[PET-OMat-S (machine-learned potential)] cubic Ba2LaNbO6 (Fm-3m): V/N = 16.9 Å³ per atom [expt.: Ba2LaNbO6 (C2/m): volume = 15.61 Å³/atom (300 K, diffraction)]